Computed values

Q: What does PET-OMat-S (machine-learned potential) give for Y4Se3 (R-3m)?
A: The polycrystalline shear modulus in the Voigt-Reuss-Hill approximation is 31.62 GPa, the isotropic Young's modulus in the Voigt–Reuss–Hill (VRH) scheme is 81.67 GPa, the elastic stiffness coefficient c11 is 106.3 GPa, the elastic stiffness coefficient c12 is 31.39 GPa, the elastic stiffness coefficient c13 is 53.97 GPa and the elastic stiffness coefficient c33 is 98.30 GPa.

Task: estimate the PET-OMat-S (machine-learned potential) result for AlIn (R-3m) (remark: doubtful: it relaxed to a cell whose proportions differ from the given one's by over 8%).
Answer: polycrystalline shear modulus in the Voigt-Reuss-Hill approximation 6.75 GPa, isotropic Young's modulus in the Voigt–Reuss–Hill (VRH) scheme 19.31 GPa, total energy with respect to the P4/mmm structure 11.25 meV/atom, Poisson's ratio νH in the Hill approximation 0.430, polycrystalline P-wave velocity 3.210 km s⁻¹ and transverse elastic wave velocity in the polycrystal 1.127 km s⁻¹

Task: estimate the TPSS result for AlSb (aluminium antimonide).
Answer: polycrystalline shear modulus in the Voigt-Reuss-Hill approximation 29.55 GPa, isotropic Young's modulus in the Voigt–Reuss–Hill (VRH) scheme 74.47 GPa, elastic stiffness coefficient c11 79.28 GPa, elastic stiffness coefficient c12 37.96 GPa and elastic stiffness coefficient c44 37.56 GPa
In experiments on it, the shear modulus is 31.1 GPa (zincblende, isotropic polycrystal average), the Young's modulus is 79.4 GPa (zincblende, isotropic polycrystal average), the C11 is 89.4 GPa (ZnS type, single crystal, adiabatic), the C12 is 43.4 GPa (single crystal, 300 K) and the C44 is 40.8 GPa.

Q: What does MACE-MPA-0 (machine-learned potential) give for orthorhombic NiPt5Ge3Si (Amm2)?
A: The polycrystalline shear modulus in the Voigt-Reuss-Hill approximation is 53.67 GPa, the isotropic Young's modulus in the Voigt–Reuss–Hill (VRH) scheme is 145.6 GPa, the Poisson's ratio νH in the Hill approximation is 0.356, the polycrystalline P-wave velocity is 4.210 km s⁻¹, the transverse elastic wave velocity in the polycrystal is 1.989 km s⁻¹ and the Debye temperature from elastic wave velocities is 266.3 K.